{"compound": "MoTaW₂ (010)", "space_group": "Immm", "system": "4.5 Å film", "method": "LDA", "remark": "doubtful: it includes the strain energy of another functional's geometry", "surface energy [J/m2]": 3.52}
{"compound": "Pt₂Se₈SnTi", "system": "ultrathin sheet", "method": "HSE", "calculated widest gap near the Fermi level [eV]": 1.252, "calculated gap between filled and empty levels [eV]": 1.252}
{"compound": "Be₂SeTe₃Zn₂", "space_group": "Pm", "method": "PET-MAD-S 1.6+D3(BJ) (machine-learned potential)", "volume [Å³/atom]": 23.6}
{"compound": "Hf₃N₄Sc", "space_group": "Pm3̄m", "system": "neutral V_Hf center, 32-atom cell, from the pure elements", "method": "r²SCAN", "remark": "doubtful", "formation energy [eV]": 2.50}
{"compound": "Ag₂LaSn₂", "space_group": "I4/mmm", "method": "r2SCAN+SOC", "density of states within about 0.2 eV of the Fermi level [states/eV per atom]": 0.254}
{"compound": "InLa₂Pd₃Sn₄", "space_group": "P4̄m2", "method": "WC", "density of states within about 0.4 eV of the Fermi level [states/eV per atom]": 0.409}
{"compound": "CdHgTe₂ (112̄0)", "space_group": "P3m1", "system": "9.2 Å film", "method": "r2SCAN+rVV10", "remark": "doubtful: it includes the strain energy of another functional's geometry", "surface energy [J/m2]": 0.27}
{"compound": "Ag₂BaIn₄Rh (112̄0)", "space_group": "R3̄m", "system": "6.9 Å film", "method": "HSE", "work function [eV]": 3.80}
{"compound": "CNSc₄", "space_group": "C2/m", "method": "MACE-MPA-0 (machine-learned potential)", "formation energy [eV/atom]": -0.91}
{"compound": "HfZrTiPdNi3As4", "space_group": "P1", "method": "r²SCAN", "lattice constant a [Å]": 3.783, "lattice constant b [Å]": 6.392, "lattice constant c [Å]": 7.292}
{"compound": "KGeF2Cl", "space_group": "P21/m", "system": "(010) surface, 11.7 Å film", "method": "vdW-DF-C09", "remark": "doubtful: it includes the strain energy of another functional's geometry", "surface energy [J/m2]": 0.26}
{"compound": "alpha-GeTe", "space_group": "R3m", "observed": "optical gap 0.5 eV", "method": "r2SCANh", "calculated widest gap near the Fermi level [eV]": 0.896, "calculated gap between filled and empty levels [eV]": 0.896}
{"compound": "CoIrLaO₆ (112̄0)", "space_group": "P312", "system": "5.0 Å film", "method": "r²SCAN", "largest spin moment on one atom [μB]": 2.752}
{"compound": "Ni3CuAl6", "space_group": "P3m1", "system": "Au substituting for Cu, 1 in 4", "method": "HSE", "substitution energy [eV]": -0.21}
{"compound": "C₃Si₇", "space_group": "I4̄m2", "system": "neutral V_Si center (site 3 of 4), 50-atom cell", "method": "HSE", "density of states within about 0.4 eV of the Fermi level [states/eV per atom]": 0.029}
{"compound": "Cl₆LiRb₂Ti", "space_group": "P3̄m1", "method": "r²SCAN", "largest spin moment on one atom [μB]": 0.860}
{"compound": "SnPb2Si3C4Ge2", "space_group": "P1", "method": "MS2", "remark": "doubtful: it includes the strain energy of another functional's geometry", "energy of mixing from Sn3Si3C4Ge2 and Pb3Si3C4Ge2 in the Cm structure [meV/atom]": -8.871}
{"compound": "Al₂NbRh (110)", "space_group": "P4/mmm", "system": "8.3 Å film", "method": "r²SCAN", "work function [eV]": 4.39}
{"compound": "CaIrO₆Sr₃", "space_group": "R3̄c", "method": "r²SCAN", "lattice constant a [Å]": 9.738, "lattice constant c [Å]": 11.45}
{"compound": "S₆Se₄Sn₄Zr", "space_group": "P3m1", "system": "P_S center (site 4 of 6), 1 in 18", "method": "r2SCAN+D3(BJ)", "substitution energy [eV]": 2.26}
{"compound": "C₄NTi₈", "space_group": "R3̄m", "system": "Mo_Ti center (4-fold site), 1 in 16", "method": "HSE", "density of states within about 0.4 eV of the Fermi level [states/eV per atom]": 0.350}
{"compound": "CsCd2BO3Cl2", "space_group": "R32", "method": "r²SCAN", "bulk modulus [GPa]": 25}
{"compound": "AgAlSe₂", "space_group": "P3m1", "observed": "AgAlSe2 (I-42d): band gap 2.55 eV", "method": "TASK", "calculated widest gap near the Fermi level [eV]": 2.332, "calculated gap between filled and empty levels [eV]": 2.332}
{"compound": "FeLa₂O₆Sn (112̄0)", "space_group": "R3̄", "system": "5.8 Å film", "method": "PBEsol+DMFT", "remark": "not the ground state", "largest lasting moment of a d shell in the paramagnet [μB]": 4.609, "largest instantaneous moment of a d shell [μB]": 4.651}